Computed values

PET-OMat-S (machine-learned potential) gives BaCuO5RuY in P4mm, no. 99 ((001) biaxial strain, ε = +1.6%) a V/N of 13.5 Å³ per atom.

GW (G0W0 from PBE) predicts that AgCsF2 in P4/mmm, no. 123 has a computed band gap of 3.62 eV.

EAM (force field) gives Co2Fe2Ni7Pt in Pmm2, no. 25 a polycrystalline shear modulus in the Voigt-Reuss-Hill approximation of 66.43 GPa and a Young's modulus (Voigt–Reuss–Hill average) of 177.0 GPa.

DFT (PBEsol) gives LaAlSi in I41md a computed band gap of 0.00 eV.

HSE06@PBE gives In4Se3S in P3m1 (+1.5% biaxial strain in the (0001) plane) a computed minimum direct band gap of 0.797 eV.

DFT (PBE) gives CoO4Sb in I-4m2, no. 119 ((100) biaxial strain, ε = +0.8%) a V/N of 12.1 Å³ per atom.

DFT (PBE) predicts that ε-Ag2O11V4 in C2/m, no. 12 (+3% [001] uniaxial strain, lateral dimensions fixed) has a mean nearest-neighbor separation of 1.801 Å, a shortest Ag–X distance (X in the first shell) of 2.363 Å and a longest Ag bond length in the first coordination shell of 2.496 Å.

DFT (PBE) gives Cu5Zn8 in I-43m, no. 217 ((001) biaxial strain, ε = -1%) a strain energy of 1.842 meV atom⁻¹ and a mean in-plane normal stress in the tension-positive convention of -1.950 GPa.

GW (G0W0 from PBE) predicts that AlBa2O6Ta in P4/mmm, no. 123 has a computed minimum direct band gap of 2.884 eV.

DFT (PBE) gives Nb2Ru9Ta in P4/mmm, no. 123 (-2.4% [110] uniaxial strain, lateral dimensions fixed) a density of states within about 0.4 eV of the Fermi energy of 1.087 states/eV per atom, a strain energy of 14.09 meV atom⁻¹ and a uniaxial stress (tension positive) of -12.76 GPa.

revPBE gives an atomically thin sheet of MoS2 an average in-plane Young's modulus Y2D of 120.3 N/m.

PET-MAD-S 1.6 (machine-learned potential) gives CV in P6_3/mmc, no. 194 (optimized from the NiAs prototype) a ΔEf of -0.39 eV per atom. In experiments on CV (B1, Fm-3m), the formation enthalpy is -105.1 kJ/mol (298 K).

DFT (PBE) gives TeMoS6 in P4/mmm a volumetric mass density of 2.885 g cm⁻³, a mean nearest-neighbor separation of 2.368 Å, a unit-cell parameter a of 6.995 Å, a c of 4.893 Å and an avg. NN distance at the S site (2 neighbors) of 2.464 Å.

PET-OMat-S (machine-learned potential) predicts that TiNb4CN4 in C2/m (+3% uniaxial strain along [100]) has a V/N of 11.0 Å³ per atom.

DFT (r2SCAN) gives F3In in R-3c, no. 167 (external pressure of 15 GPa) a unit-cell parameter a of 4.772 Å, a c of 14.27 Å, a volumetric mass density of 6.080 g cm⁻³, a mean nearest-neighbor separation of 2.039 Å, a shortest F–X distance (X in the first shell) of 2.039 Å and a longest F bond length in the first coordination shell of 2.039 Å. In experiments on F3In (R-3c) at ambient pressure, a = 5.41, c = 14.377 Å (diffraction). In experiments on F3In (hexagonal, R-3c) at ambient pressure, the density is 4.39 g/cm³ (298 K).

HSE06@PBE gives alpha-CdSO4 in Pmn21 (+3% biaxial strain in the (100) plane, other dimensions held) a computed minimum direct band gap of 4.793 eV.

LAK predicts that SSe3Sn2 in P-6m2, no. 187 has a computed band gap of 0.00 eV.

MACE-MPA-0 (machine-learned potential) predicts that In2MnNi4Sc in R-3m, no. 166 ((0001) biaxial strain, ε = +0.75%) has a V/N of 14.9 Å³ per atom.

DFT (PBE) predicts that CSi2Sn in Pmm2, no. 25 (external pressure of 10 GPa) has a computed band gap of 0.00 eV.

PET-MAD-S 1.6 (machine-learned potential) gives AsCd2I in R3m, no. 160 a V/N of 33.6 Å³ per atom.

DFT (r2SCAN) gives AsPZn3 in Cmme, no. 67 a unit-cell parameter a of 8.003 Å, a lattice constant b of 8.226 Å, a c of 5.776 Å, a volumetric mass density of 5.276 g cm⁻³, a mean nearest-neighbor separation of 2.462 Å and a shortest P–X distance (X in the first shell) of 2.438 Å.

DFT (PBE) predicts that PbPt in P6_3/mmc, no. 194 has a density of states within about 0.2 eV of the Fermi energy of 0.516 states/eV per atom and an average vF of 7.609 10⁵ m/s.

PBEsol+D3 gives Cd2HgSeTe2 in I-4m2 a V/N of 31.9 Å³ per atom.

DFT (PBE) gives fluorite-type Ga2Pt a V/N of 18.1 Å³ per atom. As measured, Ga2Pt (Fm-3m) has a volume of 17.21 Å³/atom (diffraction).